HSE06 hybrid DFT gives alpha-quartz germania (uniaxial strain ∥ [0001]: -1%) a volume of 14.0 Å³ per atom. Experimentally, unstrained GeO2 (P3121) has a volume of 13.54 Å³/atom (298 K, diffraction). HSE06 hybrid DFT gives TiPdAu (I4mm) (uniaxial strain ∥ [110]: -3%) a calculated band gap of 0.00 eV. DFT (PBEsol) gives Sc₂ZrNiCu₂Al₃ (Amm2) a formation energy of -0.54 eV per atom. r2SCAN meta-GGA gives Zn2GePbP4 (I-4) a volume of 21.8 Å³ per atom. PET-OMat-S (machine-learned potential) predicts that FeNi₆Cu (P4/mmm) has a bulk modulus of 187 GPa. MVS predicts that Ti₂CoPt₂Si₄ (P3̄m1) has a density of states within about 0.2 eV of the Fermi level of 0.579 states/eV per atom. r2SCAN meta-GGA gives TaNbSn4 (I422) a lattice constant a of 6.951 Å, a lattice constant c of 5.554 Å, a density of 9.264 g/cm³, a mean distance to the nearest neighbour of 2.899 Å, a shortest distance from Sn to its first shell of neighbours of 2.960 Å and a longest distance from Sn to its first shell of neighbours of 3.696 Å. optPBE-vdW gives Ba₂WGaO₆ (Fm3̄m) a volume of 13.3 Å³ per atom. HSE06+D3(BJ) gives C₂₀H₁₆Br₄FeS₈Se₈ (P1̄) (uniaxial strain ∥ [010]: +0.5%) a calculated band gap of 0.00 eV. EAM (force field) predicts that CoNi₄Au₃ (Cmmm) has a volume of 13.3 Å³ per atom. r2SCAN meta-GGA gives C₄H₁₂Br₄FeP (F4̄3m) a largest spin moment on one atom of 3.836 μB. rSCAN gives NaBrF₂ (R3̄m) (-3.6% biaxial (0001) strain at constant perpendicular cell length) an energy relative to the unstrained cell of 11.15 meV/atom and a mean in-plane stress, positive in tension of -2.656 GPa. DFT (PBEsol) predicts that Pt₅Ni₃ (P4/mmm) (ferromagnetic) has a volume of 13.4 Å³ per atom. M06-SX predicts that SnSb₂O₆ (C2/c) (-1.6% (001) biaxial strain) has a calculated smallest direct gap of 0.754 eV. HSE06+D3(BJ) gives TiMo₂TaS₈ (P6̄m2) (uniaxial strain ∥ [11̄00]: -0.8%) a calculated band gap of 0.00 eV. r2SCAN+SOC gives ZrAu₆Al (P4/mmm) a volume of 17.6 Å³ per atom. r2SCAN meta-GGA gives ordered Cd₀.₂Hg₀.₄Zn₀.₄Se (R3m) a volume of 26.6 Å³ per atom. r2SCAN meta-GGA gives MnCoP (P6̄2m) a volume of 11.3 Å³ per atom. Measurements on MnCoP (Pnma) find a volume of 11.68 Å³/atom (diffraction). HSE06 hybrid DFT gives MgPbZn₂Se₄ (I4̄2m) a calculated smallest direct gap of 2.598 eV and a hole mass (harmonic mean over directions) of 0.729 m_e. MACE-MPA-0 (machine-learned potential) gives Co₂Al (P6₃/mmc) a shear modulus (Hill average) of 58.25 GPa, a Young's modulus (Hill average) of 158.4 GPa, an elastic constant C11 of 314.7 GPa, an elastic constant C12 of 149.1 GPa, an elastic constant C13 of 103.2 GPa and an elastic constant C33 of 357.8 GPa. MACE-MPA-0 (machine-learned potential) gives Mg8SeTe7 (R3m) a lowest optical phonon at the zone centre (negative if imaginary) of 17.44 cm⁻¹. DFT (PBEsol) gives MgAl2O4 spinel (Fd-3m) (+1.5% uniaxial strain along [111], other dimensions held) a median energy of the optical transitions of 12.32 eV, an energy relative to the unstrained cell of 2.312 meV/atom and a uniaxial stress, positive in tension of 5.612 GPa. rev-vdW-DF2 gives RuTeCl (C2/m) a calculated band gap of 0.00 eV. DFT (PBEsol) gives hcp scandium a bulk modulus of 57 GPa. Measurements on it find a bulk modulus of 56.7 GPa (298 K). SOGGA11 predicts that ZrTi₂WC₄ (C2/m) has a formation energy of -0.91 eV per atom. r2SCAN meta-GGA predicts that CrPt₂In (P4/mmm) (+1.2% (001) biaxial strain) has a net magnetic moment of 0.00 μB per atom. HSE06 hybrid DFT gives PoSe₂ (R3̄m) (uniaxial ε_[11̄00] = +3%, ε_⊥ = 0) a calculated smallest direct gap of 0.776 eV. SevenNet-l3i5 (machine-learned potential) gives Tl₂PbF₂I₄ (I4/mmm) a volume of 34.6 Å³ per atom. HSE06 hybrid DFT gives Sr₂LaSnO (P4/mmm) a volume of 26.5 Å³ per atom. r2SCAN+rVV10 predicts that lead selenide (I4/mmm) has a lattice constant a of 4.353 Å, a lattice constant c of 13.09 Å, a density of 7.665 g/cm³ and a mean distance to the nearest neighbour of 2.793 Å. Measurements on PbSe (clausthalite, Fm-3m) find a density of 8.269 g/cm³ (X-ray). PET-MAD-S 1.6 (machine-learned potential) gives RhCu₇ (Fm3̄m) (remark: without LO-TO splitting) a highest zone-center phonon frequency of 276 cm⁻¹. r2SCAN meta-GGA gives Ga₅AlN₃As₃ (P3m1) a lattice constant a of 3.569 Å, a lattice constant c of 17.98 Å, a density of 5.378 g/cm³ and a mean distance to the nearest neighbour of 2.093 Å.